compound & space group & case & method & remark & highest zone-center phonon [cm⁻¹] & expt. \\
\hline
Br2 F1 H1 Rb4 & P2/m & - & r2SCAN & without LO-TO splitting & 558 & - \\
Pb$_{3}$GeS$_{4}$ & R-3m & - & PBEsol & without LO-TO splitting & 240 & - \\
Cr$_{2}$La$_{2}$O$_{3}$Se$_{2}$ & I4/mmm & - & PET-OMat-S (machine-learned potential) & not the ground state; without LO-TO splitting & 471 & - \\
HfSiO4 & I41/amd & +1% uniaxial strain along [001] & r2SCAN & without LO-TO splitting & 1016 & unstrained HfSiO4 (I41/amd): highest zone-centre phonon = 1018 cm⁻¹ (Raman spectroscopy) \\